First-principles data

crystal & symmetry & system & theory & calculated band gap [eV] & measured \\
\hline
Mn3NiN & Pm-3m, cubic & +1.5% strain along the [001] axis, no transverse cell relaxation & PBEsol & 0.00 & - \\
ordered W0.25Mo0.75STe & Pm, monoclinic & (001)-plane biaxial strain: +1.5% & rev-vdW-DF2 & 0.48 & - \\
ordered Cd0.5Zn0.5WO4 & P2, monoclinic & - & PBE0@PBE & 5.40 & - \\
ZnGeCS & Pmm2, orthorhombic & - & rev-vdW-DF2 & 0.34 & - \\
ordered In0.5Al0.5N & R3m, rhombohedral & external pressure of 6 GPa & PBE0@PBE & 2.65 & In0.5Al0.5N (alloy, wurtzite, P63mc): optical gap 2.56 eV (film, sputtered on sapphire, degenerate n-type 10^20-10^21 cm-3, Burstein-Moss shifted) \\
TlGaBi2 & P4/mmm, tetragonal & under uniaxial strain of -1.6% in the [100] direction & LAK & 0.00 & - \\
CdIn2S4 & Fd-3m & - & B3LYP & 2.58 & band gap 2.2 eV (single crystal, 0 K, electrical measurements) \\
InGaS2 & P-3m1 & - & PBEsol+D3 & 1.00 & - \\
BPO4 & I-4, tetragonal & external pressure of 15 GPa & PBE & 7.90 & - \\
LaScO3 & R-3c, rhombohedral & - & HSEsol & 5.79 & LaScO3 (Pnma): band gap 6.0 eV (onset of optical conductivity) \\
Pt3NiGeSi3 & Pm, monoclinic & under uniaxial strain of +2% in the [001] direction & r2SCAN & 0.00 & - \\
ordered Rb0.5Li0.5F & C2/c, monoclinic & +2.4% strain along the [100] axis, no transverse cell relaxation & HSE06@PBE & 8.51 & - \\
ordered In0.5Ga0.5Se & - & nanosheet & PBEsol & 1.68 & - \\
La4FeRu3Si4 & I-42m, tetragonal & - & PBEsol & 0.00 & - \\
Al3NO3 & R-3m & +2% uniaxial strain along [0001], other dimensions held & PBE & 3.94 & - \\
CdIn2HfO6 & P-6m2, hexagonal & - & r²SCAN+rVV10 & 0.00 & - \\